Calculated properties

[r2SCAN+rVV10] ordered In0.25Ga0.75S [P3m1], (0001) biaxial strain, ε = +2%: electron effective mass = 0.19 m0
[PBEsol] GaN2OTa [C2/m], fixed AlTaN2O cell: electron effective mass = 0.50 m0
[LDA] GaIn2N4Sc [Cm], (001) biaxial strain, ε = -1.5%: electron effective mass = 0.16 m0
[GLLB-SC] alumina [R3m], -1.2% uniaxial strain parallel to [0001]: electron effective mass = 0.42 m0
[r²SCAN] tungsten trioxide [P1], (001) biaxial strain, ε = -2.25% (remark: doubtful): electron effective mass = 2.22 m0; vs observed: unstrained WO3 (P21/c): electron mass = 0.9 m_e (298 K, approximate value)
[PBEsol] akimotoite (magnesium metasilicate) [R-3], (0001) biaxial strain, ε = -2%: electron effective mass = 0.39 m0
[PBEsol] Al4P3As [R3m], +1% uniaxial strain along [11-20], other dimensions held (remark: doubtful): electron effective mass = 0.33 m0
[AM05] LiAgF2 [Cm], -0.8% uniaxial strain along [100]: electron effective mass = 0.75 m0
[GFN1-xTB (tight binding)] W2Mo2SSe7 [Pm], +3% biaxial strain in the (001) plane (remark: doubtful: it relaxed to a cell whose proportions differ from the given one's by over 8%): electron effective mass = 0.91 m0
[PBE] O6Sc2TiZn [R3]: electron effective mass = 1.91 m0
[r²SCAN] β-sodium bisulfate, +1.2% shear, axes [100] and [010]: electron effective mass = 0.55 m0
[revTPSS] Ga3N4Y [Amm2]: electron effective mass = 0.13 m0
[GLLB-SC] SrTiO3 [P4mm]: electron effective mass = 0.76 m0; vs observed: SrTiO3 (Pm-3m): electron mass = 1.5 mₑ (a cyclotron mass, at a low temperature, by quantum oscillations, on electron-doped single crystals)
[GLLB-SC] SnGeBi4Se8, sheet: electron effective mass = 0.14 m0
[RPBE] silicon nitride [P31c], fixed Ge3N4 cell: electron effective mass = 0.34 m0; vs observed: Si3N4 (amorphous): electron mass = 0.5 m_e (film, approximate value)
[r²SCAN] O5SiW [I4mm] (remark: doubtful): electron effective mass = 1.11 m0
[LDA] GaIn2P3 [P3m1], -0.75% uniaxial strain parallel to [0001]: electron effective mass = 0.08 m0
[r²SCAN] F5MgSb [P21/c], (010) biaxial strain, ε = +1.6%: electron effective mass = 0.91 m0
[revPBE+D3(BJ)] LuRbS2 [R-3m]: electron effective mass = 0.50 m0
[PBE] HfO6PbSr2 [I4/m]: electron effective mass = 0.42 m0
[r2SCAN+rVV10] SnZnO2 [R3m]: electron effective mass = 0.45 m0
[GLLB-SC] MoS2Se2W [P3m1], -1% uniaxial strain parallel to [11-20] (remark: doubtful): electron effective mass = 0.52 m0
[PBEsol] HfGeO4 [P4/nbm] (remark: doubtful): electron effective mass = 0.54 m0
[r²SCAN] vanadium pentoxide [P21/c]: electron effective mass = 1.04 m0
[PBE] TiSi2O6 [C222] (remark: doubtful): electron effective mass = 3.42 m0
[WC] defect chalcopyrite HgGa2Se4 [I-4], -2% biaxial strain in the (110) plane: electron effective mass = 0.11 m0
[PW91] α-lithium metaborate, under 2 GPa pressure: electron effective mass = 0.63 m0
[PBEsol] BiCdClSe2, free-standing 2D crystal: electron effective mass = 0.16 m0
[PBE] ordered Zr0.5Ti0.5O2 [P-4m2] (remark: doubtful): electron effective mass = 1.09 m0
[RPBE] ordered Sn0.75Si0.25C [P-43m]: electron effective mass = 0.45 m0
[PBEsol] MgTe3Zn2 [Imm2], (001) biaxial strain, ε = +2%: electron effective mass = 0.11 m0
[optB86b-vdW] SbPbPO6 [P312]: electron effective mass = 0.39 m0